2H-Si | LAK | V/N: 20.4 Å^3/atom [expt.: Si (Fd-3m): volume = 20.02 Å³/atom (300 K, diffraction)]
K2CuCoF6 [P42/mcm] | r2SCAN+U | formation energy from the elements: -2.52 eV per atom
hexagonal FeSe | r2SCAN+rVV10 | formation energy from the elements: -0.27 eV per atom [expt.: formation enthalpy = -0.39 eV/atom (NiAs type, 298 K)]
ReTe<sub>2</sub> (rhenium telluride) [#2] | DFT-HSE06 | calculated energy band gap: 0.89 eV
LaBC<sub>5</sub> [#5] | DFT-r2SCAN | bulk modulus: 169 GPa
AgInTe2 [Pna21] | r2SCAN+rVV10 | ρ: 5.93 g cm⁻³ | energy relative to the most stable decomposition products: 6 meV/atom | cohesive energy (E<sub>coh</sub>): 3.03 eV per atom [expt.: AgInTe2 (I-42d): cohesive energy = 2.68 eV per atom (heat of atomization); AgInTe2 (chalcopyrite, I-42d): density = 6.12 g/cm³ (X-ray)]
CaFe<sub>3</sub>O<sub>5</sub> (calcium iron oxide) [#63] | DFT-PBE | ρ: 4.95 g cm⁻³ | energy relative to the most stable decomposition products: 57 meV/atom | cohesive energy (E<sub>coh</sub>): 5.18 eV per atom | D(E<sub>F</sub>): 0.27 per eV per atom
SrLaCrO4 [I4mm] | r2SCAN+U | ρ: 6.11 g cm⁻³ | energy relative to the most stable decomposition products: -21 meV/atom
ErGaO<sub>3</sub> (erbium gallium oxide) [#63] | DFT-r2SCAN | formation energy from the elements: -2.97 eV per atom
CrMn<sub>2</sub>C (chromium manganese carbide) [#62] | DFT-PBE | total magnetic moment per atom: 0.00 μ_B/atom
Mn<sub>6</sub>Ni<sub>16</sub>Si<sub>7</sub> (manganese nickel silicide) [#225] | DFT-r2SCAN | formation energy from the elements: -0.52 eV per atom
CaNiF<sub>5</sub> (calcium nickel fluoride) [#15] | r2SCAN+U | total magnetic moment per atom: 0.00 μ_B/atom
MnGaAlTe<sub>4</sub> (manganese gallium aluminum telluride) [#82] | DFT-r2SCAN | highest magnetic moment on any atom: 4.36 μ_B | saturation magnetisation μ_0M_s: 0.00 T | ferromagnetic stabilization energy relative to the lowest competing magnetic order: -10 meV per magnetic atom
KHF<sub>2</sub> [#36] | DFT-r2SCAN | total magnetic moment per atom: 0.00 μ_B/atom
ReIrSi2 [P21] | r2SCAN+rVV10 | V/N: 13.6 Å^3/atom
Li<sub>2</sub>BaAs<sub>2</sub> (lithium barium arsenide) [#123] | HSEsol | ρ: 4.47 g cm⁻³ | energy relative to the most stable decomposition products: 106 meV/atom
Ra<sub>2</sub>AgO<sub>4</sub> (radium silver oxide) [#139] | isotropic Eliashberg theory in PBEsol | superconducting critical temperature T<sub>c</sub> from the isotropic Eliashberg equations: 0.0 K
Na<sub>2</sub>MoF<sub>6</sub> (sodium molybdenum fluoride) [#162] | r2SCAN+U | formation energy from the elements: -2.92 eV per atom
CrTiN<sub>2</sub> (chromium titanium nitride) [#141] | DFT-r2SCAN | ρ: 5.76 g cm⁻³ | energy relative to the most stable decomposition products: 32 meV/atom | cohesive energy (E<sub>coh</sub>): 5.81 eV per atom | D(E<sub>F</sub>): 0.25 per eV per atom
FeSnTe<sub>2</sub> (iron tin telluride) [#2] | DFT-PBE | V/N: 31.8 Å^3/atom
LaU2Se4 [I-42d] | DFT-PBE | formation energy from the elements: -1.38 eV per atom
ScCrFeSi<sub>2</sub> (scandium chromium iron silicide) [#57] | DFT-r2SCAN | highest magnetic moment on any atom: 2.34 μ_B | saturation magnetisation μ_0M_s: 0.00 T | ferromagnetic stabilization energy relative to the lowest competing magnetic order: -328 meV per magnetic atom
HfMn<sub>6</sub>GaGe<sub>5</sub> (hafnium manganese gallium germanide) [#183] | DFT-r2SCAN | formation energy from the elements: -0.25 eV per atom
Cs<sub>2</sub>CoO<sub>3</sub> (cesium cobalt oxide) [#5] | r2SCAN+U | formation energy from the elements: -1.31 eV per atom
intermetallic La<sub>2</sub>Pd<sub>2</sub>Pb [#127] | DFT-r2SCAN | formation energy from the elements: -0.91 eV per atom
Cs<sub>4</sub>BeP<sub>2</sub> (cesium beryllium phosphide) [#166] | DFT-HSE06 | calculated energy band gap: 1.81 eV
RbTa(BO3)2 [R-3m] | DFT-r2SCAN | ρ: 4.85 g cm⁻³ | cohesive energy (E<sub>coh</sub>): 6.58 eV per atom
Cs<sub>3</sub>NiO<sub>2</sub>(O<sub>2</sub>)<sub>2</sub> [#2] | r2SCAN+U | ρ: 4.11 g cm⁻³ | energy relative to the most stable decomposition products: 29 meV/atom
hexagonal Rb2ThF6 [P-62m] | r2SCAN0 | formation energy from the elements: -3.97 eV per atom
Li<sub>2</sub>SiO<sub>3</sub> [#12] | DFT-r2SCAN | formation energy from the elements: -2.66 eV per atom [expt.: Li2SiO3 (Cmc21): formation enthalpy = -1649.5 kJ/mol, or -2.8493 eV/atom (single crystal, 298.15 K)]
AgCoNI<sub>3</sub> [#162] | r2SCAN+U+rVV10 | highest magnetic moment on any atom: 2.37 μ_B | saturation magnetisation μ_0M_s: 0.00 T | ferromagnetic stabilization energy relative to the lowest competing magnetic order: -8.4 meV per magnetic atom
SrAu<sub>3</sub>Si (strontium gold silicide) [#107], spin polarisation off | DFT-PBE | formation energy from the elements: -0.56 eV per atom